First-principles data

| Compound | Space group | Case | experiment | Theory | Remark | Result |
|---|---|---|---|---|---|---|
| MgHfZn | P4/nmm, #129 | - | - | MACE-MPA-0 (machine-learned potential) | doubtful: it relaxed to a cell whose proportions differ from the given one's by over 8% | volume 19.5 Å³/atom |
| BiInS₃ | Pnma, #62 | (001) face, 13.0 Å thick film | BiInS3 (Pnma): band gap 1.3 eV (film, 500 nm, optical absorption) | HISS | - | calculated band gap 2.85 eV |
| ordered Ba₀.₅Sr₀.₅ZnO₂ | Amm2, #38 | - | - | rigid-ion Morse (force field) | doubtful: the cell and its end members may not have kept one structure | energy of mixing from BaZnO2 and SrZnO2 in the Cmcm structure 6.447 meV/atom |
| CaY₆Se₈ | Fm3̄m, #225 | - | - | HSE06 | - | Poisson's ratio (Hill average) 0.249 |